Simulation summary

GGA-PBEsol predicts that In2CuZr [P4/mmm] (remark: without LO-TO splitting) has a top zone-centre optical mode of 223 cm⁻¹.

r2SCAN+SOC predicts that TiHfCN [Pmm2] has an enthalpy of formation of -0.91 eV atom⁻¹.

DD-r2SCANH gives ZnSiN2 [R3m] a theoretical bandgap of 2.39 eV.

GGA-PBEsol predicts that zirconium carbosulfide [R3m] has a lowest zone-centre optic mode frequency (negative when imaginary) of 190.6 cm⁻¹.

GGA-PBEsol predicts that Ag6AsPS8 [Pm] has a mean atomic volume of 21.2 Å3/atom.

DD-r2SCANH+SOC predicts that La2MgSiO6 [I4/m] (+1.2% biaxial strain in the (001) plane) has a theoretical bandgap of 5.96 eV.

HSE predicts that NaRb5SOTe [P4mm] has a theoretical direct band gap of 2.115 eV.

HSE gives VHf3CN3 [I4mm] (remark: not the ground state) a theoretical bandgap of 0.00 eV.

TM gives TiYN [P4/nmm] a theoretical bandgap of 0.00 eV.

In the lab, unstrained Lu (P63/mmc) shows a volume of 29.69 Å³/atom (diffraction). HSE12 predicts that Lu [P63/mmc] (+3% biaxial strain in the (11-20) plane) has a mean atomic volume of 32.1 Å3/atom.

r2SCAN+rVV10 gives Pt2PdPbO6 [Cmmm] a DOS within ~0.2 eV of EF of 0.292 states/eV per atom.

DFT-LDA gives IrSb2 [Fm-3m] (remark: without LO-TO splitting) a top zone-centre optical mode of 164 cm⁻¹.

GGA-PBEsol gives Bi3Sr6I2Br [C2/m] a B0 of 23 GPa.

In the lab, CdAs2O6 (P-31m) shows a volume of 10.91 Å³/atom (293 K, diffraction). GGA-PBEsol gives cadmium metaarsenate [P-31m] a mean atomic volume of 11.3 Å3/atom.

r2SCAN+SOC gives Nb2WSi6 [C222] a DOS within ~0.2 eV of EF of 0.287 states/eV per atom.

GGA-PBEsol gives Rb4SnPbAs4 [I222] a conduction-band effective mass of 0.16 m_0.

r²SCAN gives CaSr3BaO5 [Cm] a largest normal-mode wavenumber at the simulation cell's Brillouin-zone center of 379.9 cm⁻¹.

r²SCAN gives ScLaNa2Te4 [P2/m] (remark: doubtful) a conduction-band effective mass of 0.62 m_0.

PET-OMat-S (machine-learned potential) gives La2Ga2TeSe3 [Pm] a modulus of rigidity (Hill average) of 32.33 GPa, a modulus of elasticity (Hill average) of 80.75 GPa, a largest normal-mode wavenumber at the simulation cell's Brillouin-zone center of 196.0 cm⁻¹, an excess enthalpy over a mechanical mixture of Pmc21 LaGaSe2 and Pmc21 LaGaTe2 of 3.537 meV per atom, a ν (Hill average) of 0.249 and a longitudinal acoustic velocity (polycrystalline average) of 3.955 km/s.

PET-OMAD-S (machine-learned potential) gives CdAs2 [I4122] a mean atomic volume of 24.8 Å3/atom.

GGA-PBEsol predicts that PtAuAgIn [P42/mmc] has a DOS within ~0.2 eV of EF of 0.355 states/eV per atom.

HSE predicts that Ba2Sb2O7 [Imma] (on the lattice of Sr2Sb2O7) (remark: without LO-TO splitting) has a top zone-centre optical mode of 840 cm⁻¹.

HSE predicts that TiAgRbF6 [P312] (remark: without LO-TO splitting) has a top zone-centre optical mode of 598 cm⁻¹.

HSE predicts that PtZrGeSi [Pmn21] has a DOS within ~0.2 eV of EF of 0.220 states/eV per atom.